DFT results

| formula | symmetry | system | theory | remark | result | lab value |
|---|---|---|---|---|---|---|
| Sn₃Cu₈Ag | C2, no. 5 | - | OFR2 | doubtful | density of states within about 0.4 eV of the Fermi level 0.262 states/eV per atom | - |
| MgBaTe₂O₇ | Ama2, no. 40 | - | PBE0-1/3 | - | calculated widest gap near the Fermi level 5.488 eV; calculated gap between filled and empty levels 5.488 eV | - |
| Nb2WTiC4 | R3m | neutral C vacancy (next to 6 Nb), 32-atom cell | HSE06 | - | density of states within about 0.4 eV of the Fermi level 0.274 states/eV per atom | - |
| ilmenite-type VCuO₃ | R3̄, no. 148 | rhodium on the copper site, 1 in 8 | PBEsol | - | substitution energy 1.27 eV | - |
| Ca3Mg2Al | P2/m | neutral Mg-on-Al antisite, 48-atom cell | r2SCAN | - | density of states within about 0.4 eV of the Fermi level 0.656 states/eV per atom | - |
| NiSrSi₂(112̄0) slab | R3m, no. 160 | 3.9 Å film | mBEEF | - | calculated band gap 0.00 eV | - |
| MnRb₄Br₆ | R3̄c, no. 167 | neutral oxygen interstitial defect, 44-atom cell | HSE06 | - | calculated widest gap near the Fermi level 4.007 eV; calculated gap between filled and empty levels 4.007 eV; net spin moment of the cell 20 μB; largest spin moment on one atom 4.689 μB | - |
| GaIn₅Se₆ | P3m1, no. 156 | neutral antisite gallium on the indium sublattice (site 4 of 5), 36-atom cell, from the pure elements | rVV10 | - | formation energy -0.09 eV | - |
| V2S3 | R-3c | - | r2SCAN | - | lattice constant a 5.686 Å; lattice constant c 16.66 Å; density 4.229 g/cm³; mean distance to the nearest neighbour 2.332 Å; shortest distance between two atoms 2.332 Å | V2S3 (phase not stated): density = 4.7 g/cm³ (specific gravity) |
| TaNb5P6 | C2 | neutral P vacancy (site 2 of 4), 36-atom cell | r2SCAN | - | mean outward shift of the defect site's first shell of neighbours 0.018 Å; largest shift of a host atom 0.054 Å | - |
| AgAl | P21/m | - | PET-OMat-S (machine-learned potential) | - | volume 17.3 Å³/atom | AgAl (R-3m): volume = 17.18 Å³/atom (diffraction) |
| ZrTiN | Pmmn | Hf substituting for Zr, 25% Hf | r2SCAN | - | lattice constant a 3.177 Å; lattice constant b 4.106 Å; lattice constant c 6.598 Å; mean distance from the doped site to its 2 nearest neighbours 2.213 Å; change in volume per atom -0.738 % | - |